Calculated properties

## Er2MgTe4 (Fd-3m)
DFT-PBE results
volume per atom: 35.0 Å³ per atom

## B4H4S6 (P1)
DFT-r2SCAN results
volume per atom: 19.2 Å³ per atom

## YMo2Ga4 (I4/mmm)
DFT-r2SCAN results
volume per atom: 16.8 Å³ per atom

## CsSrCo4O7 (R3)
r²SCAN+U results
volume per atom: 14.7 Å³ per atom

## GeH4 (germane) (Imm2)
r²SCAN+rVV10 results
volume per atom: 11.2 Å³ per atom

## Sr3Ir2O9 (Cm)
r²SCAN+rVV10 results
volume per atom: 12.5 Å³ per atom

## FeCo4Ge3 (Im-3m)
DFT-r2SCAN results
volume per atom: 11.8 Å³ per atom

## K2Hg(NO3)4 (I-42m)
r²SCANh results
volume per atom: 16.1 Å³ per atom

## Sc3IrC4 (Immm)
DFT-PBE results
volume per atom: 11.7 Å³ per atom
lab value: Sc3IrC4 (C2/m): volume = 11.57 Å³/atom (diffraction)

## Cs2LiLaBi2 (P-4m2)
DFT-r2SCAN results
volume per atom: 43.7 Å³ per atom

## Li4Ni3GaGe2 (R-3m)
DFT-r2SCAN results
volume per atom: 12.0 Å³ per atom

## CsNi3Sn5 (P4mm)
DFT-r2SCAN results
volume per atom: 26.4 Å³ per atom